Calculated properties

1. InSc2AlO6 (R3, no. 146): DFT-PBEsol mean atomic volume 11.0 Å3/atom
2. ZnCd3Te4 (P-43m), -3.6% uniaxial strain along [110]: bond-order (force field) mean atomic volume 31.8 Å3/atom
3. wurtzite cadmium(II) oxide (P63mc, no. 186): DFT (LDA) mean atomic volume 15.7 Å3/atom; vs experimental value: CdO (Fm-3m): volume = 12.94 Å³/atom (diffraction)
4. AgCu2AuSn2 (I4mm, no. 107), +1% isotropic strain within the (100) plane: PET-MAD-S 1.6 (machine-learned potential) mean atomic volume 18.4 Å3/atom
5. NiAs-type nickel bismuthide: TPSS mean atomic volume 19.2 Å3/atom
6. HfSi3O8 (Pmm2, no. 25): DFT-PBE mean atomic volume 9.3 Å3/atom
7. Sr6Ru2ZnO12 (C2/m, no. 12), -2.4% isotropic strain within the (001) plane: DFT-PBEsol mean atomic volume 13.1 Å3/atom
8. titania (TiO2) (P42/nmc, no. 137): PET-OMAD-S (machine-learned potential) mean atomic volume 9.6 Å3/atom; vs experimental value: TiO2 (P42/mnm): volume = 10.39 Å³/atom (diffraction)
9. RuCo (Pm-3m, no. 221): DFT-PBEsol mean atomic volume 12.0 Å3/atom
10. YHfZr3AlN2 (P3m1): DFT-PBEsol mean atomic volume 17.4 Å3/atom
11. Pb4SnS3Se2 (I4mm), -0.5% uniaxial strain along [100]: DFT-r2SCAN mean atomic volume 27.5 Å3/atom
12. FeCoPtNi (Pmm2, no. 25): EAM (force field) mean atomic volume 11.7 Å3/atom